orthorhombic MgCdS$_2$ [Pmn2$_1$, No. 31] was studied in r2SCAN+rVV10, where its B$_0$ equals 62 GPa.
Within DFT-r2SCAN, tetragonal Tc$_2$Si [I4/mmm, No. 139] is found to have a B$_0$ of 297 GPa.
ThWSi2 [Pnma] was studied in DFT-r2SCAN, where its B$_0$ equals 155 GPa.
Within r2SCAN+U, Mg3FeO4 [C2/m] is found to have a B$_0$ of 161 GPa. Measurements on Mg0.75Fe0.25O (alloy, Fm-3m) find a bulk modulus of 160 GPa (300 K, spin-crossover EOS refit).
Within r2SCAN+U, triclinic PdMoO$_4$ [P$\bar{1}$, No. 2] is found to have a B$_0$ of 102 GPa.
Within DFT-r2SCAN, cubic ZnBe$_3$Te$_4$ [P$\bar{4}$3m, No. 215] is found to have a B$_0$ of 57 GPa.
Within r2SCAN+rVV10, orthorhombic CdInSbTe [Pca2$_1$, No. 29] is found to have a B$_0$ of 43 GPa.
Within DFT-r2SCAN, orthorhombic ThPd$_4$ [Imma, No. 74] is found to have a B$_0$ of 151 GPa.
Ca2VWO6 [P21/c] was studied in DFT-r2SCAN, where its B$_0$ equals 167 GPa.
rhombohedral aluminum monosulfide (AlS) [R3m, No. 160] was studied in r2SCAN+rVV10, where its B$_0$ equals 35 GPa.
Within DFT-r2SCAN, monoclinic CsTlPb [Cm, No. 8] is found to have a B$_0$ of 13 GPa.
scheelite-type calcium selenate was studied in r2SCAN+rVV10, where its B$_0$ equals 94 GPa.
Within r2SCAN+U, SrMgV(PO4)2 [P-1] is found to have a B$_0$ of 81 GPa.
Within r2SCAN+rVV10, monoclinic Pr$_3$SbO$_3$ [C2/m, No. 12] is found to have a B$_0$ of 94 GPa.
Within DFT-r2SCAN, hexagonal YRh$_5$ [P6/mmm, No. 191] is found to have a B$_0$ of 198 GPa.
orthorhombic NaAu$_2$Ga [Pnma, No. 62] was studied in DFT-r2SCAN, where its B$_0$ equals 63 GPa.
Within r2SCAN+U, rhombohedral Ni$_2$FePdO$_6$ [R3, No. 146] is found to have a B$_0$ of 197 GPa.
orthorhombic Nb$_3$Mo$_3$AlSn [Pmm2, No. 25] was studied in r2SCAN+rVV10, where its B$_0$ equals 203 GPa.
Within DFT-r2SCAN, orthorhombic Ge$_2$ON$_2$ [Cmc2$_1$, No. 36] is found to have a B$_0$ of 85 GPa.
Within DFT-r2SCAN, rhombohedral La$_3$BiO$_6$ [R$\bar{3}$, No. 148] is found to have a B$_0$ of 120 GPa.
hexagonal HfTaAlC [P$\bar{6}$m2, No. 187] was studied in DFT-r2SCAN, where its B$_0$ equals 177 GPa.
stannite-type Cu$_2$ZnSiTe$_4$ was studied in DFT-r2SCAN, where its B$_0$ equals 57 GPa.
orthorhombic FePt$_5$ [Cmmm, No. 65] was studied in DFT-r2SCAN, where its B$_0$ equals 253 GPa.
Within r2SCAN+rVV10, trigonal Sn$_4$Se$_4$Br [P$\bar{3}$m1, No. 164] is found to have a B$_0$ of 36 GPa.
Li6TaNbTe8 [P-4m2] was studied in DFT-r2SCAN, where its B$_0$ equals 8 GPa.
Within DFT-r2SCAN, orthorhombic ZrNbBe$_2$ [Amm2, No. 38] is found to have a B$_0$ of 129 GPa.
Within DFT-PBEsol, tetragonal MgAg$_6$Sn [P4/mmm, No. 123] is found to have a B$_0$ of 100 GPa.
Within r2SCAN+rVV10, orthorhombic Ba$_2$MnTe$_3$ [Pnma, No. 62] is found to have a B$_0$ of 34 GPa.
Within DFT-r2SCAN, rhombohedral chromium(III) fluoride (CrF$_3$) [R$\bar{3}$c, No. 167] is found to have a B$_0$ of 42 GPa. Experiment gives CrF3 (R-3c) a bulk modulus of 29.2 GPa (high-pressure neutron powder diffraction).
Within r2SCAN+rVV10, K2In2Te3 [C2/m] is found to have a B$_0$ of 21 GPa.
Within DFT-r2SCAN, cubic ScHf$_6$N$_8$ [Fm$\bar{3}$m, No. 225] is found to have a B$_0$ of 254 GPa.
monoclinic RbNa$_7$Co$_2$O$_6$ [C2/m, No. 12] was studied in r2SCAN+U, where its B$_0$ equals 51 GPa.